Simulation summary

Within PBE0, anatase HfO2 is found to have a theoretical band gap Eg of 6.92 eV. As measured, HfO2 (phase not stated) has a band gap of 5.68 eV.
SnGe13 (space group Cm) (-3% biaxial strain in the (010) plane, other dimensions held) was studied in GFN1-xTB (tight binding), where its energy difference ΔE with respect to the unstrained lattice equals 23.45 meV atom⁻¹ and its average in-plane normal stress (+ tensile, − compressive) equals -5.262 GPa.
Li6Ni2Tl3 (space group R-3m) was studied in DFT (PBE), where its total magnetic moment per atom equals 0.00 Bohr magnetons per atom.
Nb3O8W (space group Immm, no. 71) was studied in DFT (PBEsol), where its length of lattice vector a equals 5.660 Å, its lattice parameter b equals 6.967 Å, its unit cell dimension c equals 6.990 Å, its density equals 7.116 g/cc, its nearest-neighbor distance averaged over all atoms equals 1.998 Å and its shortest Nb nearest-neighbour distance equals 1.996 Å.
CNbV (space group P3m1, no. 156) was studied in PET-OMat-S (machine-learned potential), where its heat of formation equals -0.45 eV atom⁻¹.
Au2Th (space group P6/mmm, no. 191) (at a pressure of 3 GPa) was studied in DFT (r2SCAN), where its cell volume per atom equals 22.2 Å^3/atom. Measurements on Au2Th (P6/mmm) at ambient pressure find a volume of 22.25 Å³/atom (diffraction).
MoSi4TaTi2 (space group Pmm2, no. 25) was studied in SevenNet-l3i5 (machine-learned potential) (remark: without LO-TO splitting), where its highest Γ-point phonon frequency equals 401 1/cm.
Within PBE+D3(BJ), S4TiV (space group P-3m1, no. 164) is found to have a total magnetic moment per atom of 0.11 Bohr magnetons per atom.